DFT results

WC run on Hf2CN4 in P-3m1, No. 164 finished: calculated band gap = 2.4 eV
r2SCAN+D3(BJ) run on La4Ir2Rh in C2/m, No. 12 finished: calculated band gap = 0.0 eV
HSE06 run on TiPt2Zn2 in C2/m, (100) surface, 9.2 Å film (remark: doubtful: it includes the strain energy of another functional's geometry) finished: surface energy = 1.8 J/m2
r2SCAN run on MgCd4SeTe4 in Cm, S substituting for Te (site 1 of 4), 1 in 12 finished: lattice constant a = 15.02 Å, lattice constant b = 4.536 Å, lattice constant c = 11.09 Å, mean distance from the doped site to its 4 nearest neighbours = 2.585 Å, change in volume per atom = -2.150 %
BEEF-vdW run on Rb2AgCoCl6 in Fm-3m, Sn substituting for Co, 1 in 4 (remark: doubtful: the moment doesn't fit the electron count, so bands are partly filled on this k-mesh) finished: net spin moment of the cell = 7.25 μB, largest spin moment on one atom = 2.339 μB
r2SCAN+SOC run on Zr2WTi2C5 in R3m, No. 160, neutral C-site vacancy (next to 3 Ti and 3 Zr), 40-site supercell, all Δμ = 0 relative to the elemental phases (remark: doubtful: it includes the strain energy of another functional's geometry) finished: formation energy = 1.4 eV
HSE06+D3(BJ) run on HfZrS2Se2 in C2/m, sheet, 2 layers finished: ionization energy = 6.5 eV
PBEsol run on filled beta-Mn-type Mo3Pd2N finished: density of states within about 0.4 eV of the Fermi level = 0.544 states/eV per atom
r2SCAN run on PdCuGa, (100) film, about 8 Å thick, with Li for the outermost Cu finished: work function = 3.6 eV
r2SCAN run on NaAlH4 in I41/a, neutral Al-on-Na antisite, 60-atom cell finished: mean outward shift of the defect site's first shell of neighbours = 0.002 Å, largest shift of a host atom = 0.082 Å
r2SCAN+rVV10 run on Ca2CoPt3Si4 in P-4m2, No. 115 finished: density of states within about 0.4 eV of the Fermi level = 0.406 states/eV per atom, spin polarisation near the Fermi level = 2.97 %, largest spin moment on one atom = 0.968 μB
r2SCAN run on K2IrO4 in C2/m, No. 12 finished: shortest distance between two atoms = 1.824 Å
MACE-MPA-0 (machine-learned potential) run on Ba2SiO4 in P21/m finished: volume = 19 Å³/atom; vs experiment: Ba2SiO4 (Pnma): volume = 15.84 Å³/atom (diffraction)
HSE06 run on CsRbNiBi2 in Cmcm finished: calculated band gap = 0.9 eV
PBEsol run on HfTi2V2N5 in I4/mmm, No. 139, (001) slab, 10.6 Å slab finished: density of states within about 0.2 eV of the Fermi level = 0.637 states/eV per atom
r2SCAN run on Mg6La2Ge3 in P-62m, No. 189, (10-10) slab, 14.2 Å slab finished: calculated band gap = 0.0 eV